Task: estimate the GGA-PBEsol result for B4AsP3 (P-43m).
Answer: volume 12.0 Å³ per atom

Q: What does rVV10 give for rhombohedral MoTe3S8 (#166)?
A: The net moment is 0.03 μB per atom.

Task: estimate the r²SCAN result for monoclinic ordered Mg0.6Zn0.4O (#12) (-0.75% biaxial strain in the (010) plane).
Answer: energy relative to the unstrained cell 1.266 meV/atom and mean in-plane stress, positive in tension -2.882 GPa

Task: estimate the PET-MAD-S 1.6 (machine-learned potential) result for cubic NaAgTe (#216).
Answer: bulk modulus 33 GPa

Q: What does LDA give for α-N (Pa-3) (at 1 GPa)?
A: The calculated smallest direct gap is 6.629 eV.
In experiments on N2 (Pa-3), the optical gap is 8.5 eV (film, 6 K, VUV absorption).

Q: What does r²SCAN give for NbPO5 (P4/nmm)?
A: The energy of formation is -2.69 eV per atom.

Q: What does optPBE-vdW give for monoclinic ordered SnS1.5Te0.5 (#6)?
A: The density of states within about 0.2 eV of the Fermi level is 0.215 states/eV per atom.

Q: What does SevenNet-l3i5 (machine-learned potential) give for tetragonal CaLa2PtO (#123)?
A: The shear modulus (Hill average) is 18.26 GPa, the Young's modulus (Hill average) is 49.97 GPa, the elastic constant C11 is 98.18 GPa, the elastic constant C12 is 44.81 GPa, the elastic constant C13 is 46.01 GPa and the elastic constant C33 is 100.3 GPa.